antimony selenide (Pnma, #62) | BLYP+D3(BJ) | calculated Eg (direct): 0.937 eV; vs experimental value: smallest direct gap = 1.17 eV (orthorhombic, 298 K)
TiNbCuAl5 (P4/mmm), +2% biaxial strain in the (001) plane, other dimensions held | PBEsol | DOS near EF (about ±0.2 eV): 0.797 states/eV per atom | strain-induced change in total energy: 11.31 meV/atom | ⟨σ∥⟩ (tension positive): 5.722 GPa
fluorite-type AuGa₂ | r²SCAN | volume: 19.0 Å^3/atom; vs experimental value: volume = 18.57 Å³/atom (diffraction)
strontium digallide (P6/mmm, #191) | PBEsol | total DOS at the Fermi energy: 0.421 states/eV per atom | average vF: 5.868 10⁵ m/s
titanium dioxide (P3₁21, #152) | PET-OMAD-S (machine-learned potential) (remark: doubtful) | volume: 19.6 Å^3/atom; vs experimental value: TiO2 (P42/mnm): volume = 10.39 Å³/atom (300 K, diffraction)
ordered Cd₀.₅Zn₀.₅C₂N₂S₂ (I4̄, #82), +1.2% uniaxial strain along [001] | PBEsol | mean transverse strain ε_trans: -0.159 %
CoNiSi4 (C2/m) | PBEsol | DOS near EF (about ±0.4 eV): 0.195 states/eV per atom
niobium nitride (Fm3̄m, #225), at 5 GPa | PBE | volume: 10.6 Å^3/atom; vs experimental value: NbN (Fm-3m) at ambient pressure: volume = 10.52 Å³/atom (diffraction)
Fe₄CoPt₅ (P4/mmm, #123), -0.75% uniaxial strain along [100] | PET-OMat-S (machine-learned potential) | volume: 13.0 Å^3/atom
RbNiCl3 (P63/mmc) | PBEsol | magnetic moment per atom: 0.40 μB per atom
rock-salt germanium selenide (Fm3̄m, #225) | PBE | volume: 22.6 Å^3/atom; vs experimental value: GeSe (Pnma): volume = 22.91 Å³/atom (diffraction)
osbornite (titanium nitride) | PBE | cell parameter a: 4.247 Å | calculated density: 5.364 g/cm3 | average nearest-neighbor distance: 2.124 Å | shortest center-to-vertex distance in the N coordination polyhedron: 2.124 Å | maximum first-shell N–neighbour separation r_max: 2.124 Å; vs experimental value: a = 4.23 Å, density = 5.43 g/cm³ (theoretical density)
Hf2V (P-6m2) | SevenNet-0 (machine-learned potential) | bulk modulus B0: 106 GPa
SrAl₂ZrO₆ (P4/mmm, #123) | r²SCAN | electron effective mass: 0.65 m_0
SnSi₂Ge₃ (I4̄m2, #119), +1% biaxial strain in the (001) plane | PBEsol (remark: without LO-TO splitting) | highest Γ-point phonon frequency: 377 1/cm
Sc2TaNbO8 (I-4), -2% biaxial strain in the (001) plane | PBEsol | volume: 10.4 Å^3/atom
hafnium nitride (P6₃/mmc, #194) | LAK | DOS near EF (about ±0.2 eV): 0.335 states/eV per atom | average vF: 5.389 10⁵ m/s
ordered W₀.₅Mo₀.₅S₀.₅Te₁.₅ (P3m1, #156) | r²SCAN (remark: doubtful: it includes the strain energy of another functional's geometry) | enthalpy of formation: -0.33 eV atom⁻¹
Pt₂CuAl₆ (P3̄m1, #164) | r²SCAN | calculated Eg: 0.00 eV
LuZn₃PAs₂ (P6̄m2, #187), +0.5% uniaxial strain along [0001] | PBE0@PBE | calculated Eg: 2.24 eV
InBSb₂ (P3m1, #156) | PBE (remark: without LO-TO splitting) | highest Γ-point phonon frequency: 486 1/cm
SrZrTe6, sheet, +1.5% biaxial strain in its plane | PBEsol (remark: doubtful) | vacuum work function: 4.54 eV
InAl3P2As2 (P3m1), on the lattice of GaAl3P2As2 | PBEsol | lowest Γ-point phonon frequency excluding acoustic modes (imaginary reported as negative): 38.44 1/cm
SrGaSn (P63/mmc) | MACE-MPA-0 (machine-learned potential) | lowest Γ-point phonon frequency excluding acoustic modes (imaginary reported as negative): 35.57 1/cm